DFT results

SbAsTe3 (space group C2/m) was studied in r2SCAN+rVV10, where its cell volume per atom equals 31.4 Å³ per atom.

Within HSE06, TiV2O7 (space group Pa-3) is found to have a cell volume per atom of 15.6 Å³ per atom.

Ba2PbO3 (space group P-1) was studied in HSE06, where its cell volume per atom equals 22.8 Å³ per atom.

Within r2SCANh, Tl2Cu2ZrTe4 (space group C2/m) is found to have a cell volume per atom of 28.2 Å³ per atom.

Sr2Bi2S5 (space group P-3m1) was studied in vdW-DF-cx, where its cell volume per atom equals 26.2 Å³ per atom.

Dy2TeSe2 (space group Pnma) was studied in r2SCAN+rVV10, where its cell volume per atom equals 26.2 Å³ per atom.

Cu2GaS3 (space group Cc) was studied in HSE06, where its cell volume per atom equals 18.6 Å³ per atom.

Within HSE06, zinc orthogermanate (space group Pnma) is found to have a cell volume per atom of 13.4 Å³ per atom. Experimentally, Zn2GeO4 (R-3) has a volume of 13.41 Å³/atom (diffraction).

Within r2SCAN, ZrTiAs (space group I4/mmm) is found to have a cell volume per atom of 17.7 Å³ per atom.

Ba4ZrO6 (space group R-3c) was studied in r2SCAN0, where its cell volume per atom equals 18.2 Å³ per atom.

ZrMoP (space group P-62m) was studied in r2SCAN, where its cell volume per atom equals 16.0 Å³ per atom.

Within r2SCAN, Tm3GeC (space group Cmcm) is found to have a cell volume per atom of 20.8 Å³ per atom.

Within r2SCAN+rVV10, Rb3AuSn4 (space group Pmmn) is found to have a cell volume per atom of 38.5 Å³ per atom.

Within r2SCANh, Ti8O13 (space group R-3) is found to have a cell volume per atom of 11.4 Å³ per atom.

Within r2SCAN, MnPd15Au4 (space group P4/mmm) is found to have a cell volume per atom of 15.4 Å³ per atom.

Ta4CN (space group C2/m) was studied in r2SCAN, where its cell volume per atom equals 13.6 Å³ per atom.